At the DFT-r2SCAN level, LaO8V2Y (No. 119) (pressure: 9 GPa) shows a static dielectric constant κ of 10.5.

According to DFT-PBEsol, β-HfMo2O8 (C2/c) (+1% biaxial strain in the (001) plane) has a static dielectric constant κ of 13.3.

At the DFT-r2SCAN level, AsAu2Cs4P (No. 38) (remark: doubtful) shows a static dielectric constant κ of 13.8.

According to DFT-PBEsol, PbSe4Sr3 (No. 123) (ε_biax = -1% in the (001) plane) (remark: doubtful) has a static dielectric constant κ of 30.1.

At the DFT-r2SCAN level, MgSTe3Zn3 (No. 160) (fixed CdZn3STe3 cell) shows a static dielectric constant κ of 9.9.

According to DFT-r2SCAN, Rb2Sc2F4Br3Cl (I4mm) (-1.5% biaxial strain in the (001) plane) has a static dielectric constant κ of 6.9.

According to DFT-r2SCAN, CdNaS2Tl (No. 12) has a static dielectric constant κ of 14.9.

According to DFT-PBEsol, BeCdHgZnS4 (Pm) (remark: doubtful) has a static dielectric constant κ of 11.8.

At the DFT-PBEsol level, SrNb2O6 (C2/m) shows a static dielectric constant κ of 15.3. In the lab, SrNb2O6 (P21/c) shows a static permittivity of 28 (polycrystal, 92% dense, 295 K, dielectric spectroscopy).

According to DFT-PBEsol, silica (SiO2) (No. 20) ([100]–[010] shear strain: +3.6%) has a static dielectric constant κ of 4.0. Measurements on unstrained SiO2 (amorphous, vitreous silica) find a static permittivity of 3.8 (293 K).

According to DFT-PBEsol, Ag2CsRbTe2 (No. 164) (fixed CsKAg2Te2 cell) (remark: doubtful) has a static dielectric constant κ of 12.2.

At the DFT-r2SCAN level, Li6S2Se (No. 139) (ε_biax = +0.75% in the (001) plane) shows a static dielectric constant κ of 7.5.

According to DFT-r2SCAN, Cd4S2Se3Zn (No. 44) (remark: doubtful) has a static dielectric constant κ of 9.7.

According to DFT-PBEsol, Ca2O5RbTa (No. 71) has a static dielectric constant κ of 23.2.

According to DFT-r2SCAN, Ba4Bi4InTl3 (No. 8) (remark: doubtful) has a static dielectric constant κ of 18.2.

According to DFT-PBEsol, K2YBiSe4 (P2/m) has a static dielectric constant κ of 18.3.

At the DFT-PBEsol level, ordered Cd0.25Mg0.75Se (No. 166) shows a static dielectric constant κ of 21.5.

According to DFT-PBEsol, C2InKO6 (No. 148) (ε_biax = -0.8% in the (0001) plane) has a static dielectric constant κ of 7.3.

At the DFT-r2SCAN level, BCu2GaTe4 (No. 82) (+0.5% uniaxial strain parallel to [100]) (remark: doubtful) shows a static dielectric constant κ of 12.6.

At the DFT-r2SCAN level, AuInSSe (No. 24) (remark: doubtful: this method may have relaxed the cell to another structure than the given one) shows a static dielectric constant κ of 12.5.

At the DFT-PBEsol level, CdMgO3Zn (No. 8) (remark: doubtful) shows a static dielectric constant κ of 9.3.

According to DFT-r2SCAN, Ga2Al3P3As2 (R3m) has a static dielectric constant κ of 10.7.

According to DFT-PBEsol, BaHf2O6Sr (No. 146) (pressure: 10 GPa) has a static dielectric constant κ of 11.8.

At the DFT-r2SCAN level, InO3Sb (No. 161) (remark: doubtful) shows a static dielectric constant κ of 9.1.